crystal & symmetry & system & theory & remark & result & experiment \\
\hline
ordered PbHf$_{0.5}$Ti$_{0.5}$O$_{3}$ & Amm2 & - & DFT (PBE) & - & E$_{form}$ -2.45 eV/atom & - \\
BaBPF$_{10}$ & P$\bar{6}$2m & - & DFT (PBE) & - & average electron effective mass 0.70 m_e & - \\
As2SeTe2 & - & sheet & BLYP & - & E$_{vac}$ − E$_{VBM}$ 4.63 eV & - \\
MoTe$_{2}$ & - & atomically thin sheet, in-plane strain: +1%, biaxial & rev-vdW-DF2 & - & average electron effective mass 0.53 m_e & - \\
Re₂SSe₃ & - & nanosheet & PBEsol+SOC & doubtful: the cells may differ in a second way, such as a distortion that only some of them made, so their differences needn't come from the stated change & D(E) averaged from about 0.2 eV below to about 0.2 eV above E$_{F}$ 0.269 states/eV per atom & - \\
Rb$_{2}$PtC$_{2}$ & P$\bar{3}$m1 & - & r2SCAN meta-GGA & - & cell volume per atom 26.3 Å³/atom & volume = 26.08 Å³/atom (diffraction) \\
ordered Hf$_{0.5}$Ti$_{0.5}$Si$_{0.5}$Ge$_{0.5}$ & Pm & - & DFT-LDA & - & cell volume per atom 15.9 Å³/atom & - \\
CoNiSi$_{4}$ & C2/m & -4.5% (010) biaxial strain & GFN1-xTB (tight binding) & - & strain energy 36.26 meV atom⁻¹; mean in-plane stress (negative in compression) -9.653 GPa & - \\
CdHfNSb & P3m1 & - & DFT (PBE) & doubtful; without LO-TO splitting & ω$_{max}$(Γ) 712 1/cm & - \\
GaN & - & atomically thin sheet & DFT (PBE) & - & theoretical smallest valence-to-conduction band gap at the same k-point 2.470 eV & - \\
Sn$_{2}$CGe & R3m & - & PET-OMat-S (machine-learned potential) & - & bulk modulus 62 GPa & - \\
argutite (GeO$_{2}$) & - & -1.5% (001) biaxial strain & GW (G₀W₀@PBE) & - & theoretical E$_{g}$ 3.24 eV & unstrained GeO2 (rutile, P42/mnm): band gap = 4.6 eV \\
IrNi$_{3}$Si$_{2}$ & P$\bar{3}$m1 & fixed CoNi$_{3}$Si$_{2}$ cell & DFT (PBE) & - & average nearest-neighbor distance ⟨d$_{NN}$⟩ 2.334 Å; ⟨d$_{NN}$⟩ (Ir site, 14-fold coordination) 2.584 Å & - \\
Pb$_{3}$HfTi$_{2}$O$_{9}$ & Cm & - & PBE+rVV10L & - & hole effective mass m$_{h}$* harmonically averaged over directions 0.508 m_e & - \\
ordered Cd$_{0.25}$Zn$_{0.75}$S$_{0.875}$Se$_{0.125}$ & Cm & +0.75% (010) biaxial strain & Stillinger-Weber (force field) & - & strain energy 0.984 meV atom⁻¹; mean in-plane stress (negative in compression) 0.974 GPa & - \\
Mo4S7Se & Pm & +0.75% uniaxial strain along [010] & PBE+D3(BJ) & - & strain energy 0.561 meV atom⁻¹; σ$_{uniaxial}$ (tensile > 0) 1.534 GPa & - \\
HfTiO4 & Pmc21 & - & DFT-LDA & - & cell volume per atom 17.8 Å³/atom & - \\
δ-MoN & P63mc & +1.2% uniaxial strain along [0001] & DFT (PBEsol) & - & mean lateral strain ε$_{lat}$ -0.360 % & - \\
ordered Ta$_{0.5}$Nb$_{0.5}$MoCo$_{4}$ & P3m1 & uniaxial strain ε = +2% along [1$\bar{1}$00] & RPBE & doubtful & magnetic moment 0.33 μB per atom & - \\
CoC$_{2}$N$_{2}$S$_{2}$ & - & atomically thin sheet, +6% in-plane uniaxial strain perpendicular to the shortest lattice vector, other dimensions fixed & MACE-MPA-0 (machine-learned potential) & without LO-TO splitting & ω$_{max}$(Γ) 2040 1/cm & - \\
ordered GeS$_{0.5}$Se$_{0.25}$Te$_{0.25}$ & Pm & Pm ordering, 67% unlike pairs & DFT-LDA & - & theoretical E$_{g}$ 0.64 eV & - \\
Ni$_{4}$AgCuSn$_{2}$ & P4/mmm & - & PET-OMat-S (machine-learned potential) & - & cell volume per atom 14.0 Å³/atom & - \\
ordered Ge$_{0.25}$Si$_{0.75}$ & P3m1 & -2% (10$\bar{1}$0) biaxial strain & Tersoff (force field) & without LO-TO splitting & ω$_{max}$(Γ) 540 1/cm & Ge0.25Si0.75 (diamond-type random alloy, Fd-3m): highest zone-centre phonon = 502 cm⁻¹ (film, 300 K, Raman scattering) \\
Si$_{3}$CO$_{8}$ & C2 & -1.5% (001) biaxial strain & DFT (PBEsol) & - & cell volume per atom 11.4 Å³/atom & - \\